First-principles data

## NbMoPt4 [Pmmm]
r²SCAN-L results
theoretical E_gap: 0.00 eV

## TaMoO4 [I4_1md]
PET-OMAD-S (machine-learned potential) results
volume per atom: 11.3 Å^3/atom

## RbPb2Br5 [Fmmm], Ga_{Pb}, site fraction 1/8
HSE06 results
theoretical largest energy gap near the Fermi level: 1.533 eV
theoretical highest occupied to lowest unoccupied eigenvalue gap: 1.482 eV
net spin magnetization integrated over the cell: 1 μ_B
largest on-site spin moment: 0.378 μ_B
observed: undoped RbPb2Br5 (tetragonal layered, I4/mcm): optical gap 3.51 eV (powder, optical absorption spectroscopy)

## Zr2Nb2C3 [C2/m]
r²SCAN results
volume per atom: 13.8 Å^3/atom

## ZrTiTe4 [P2/m]
PBEsol+SOC results
DOS within ~0.4 eV of EF: 0.498 states/eV per atom

## Mg2YAu2 [I4/mmm], Ga_{Au}, site fraction 1/10
MS0 results
DOS within ~0.4 eV of EF: 0.485 states/eV per atom

## TaMo3Se6Te2 [P1], I_{Te} (next to 1 Mo and 2 Ta), site fraction 1/4
optB88-vdW results
DOS within ~0.4 eV of EF: 0.242 states/eV per atom

## LaAg3Zn2 [P6/mmm], La_{Ag}⁰, supercell size: 36 atoms
r²SCAN results
DOS within ~0.4 eV of EF: 0.504 states/eV per atom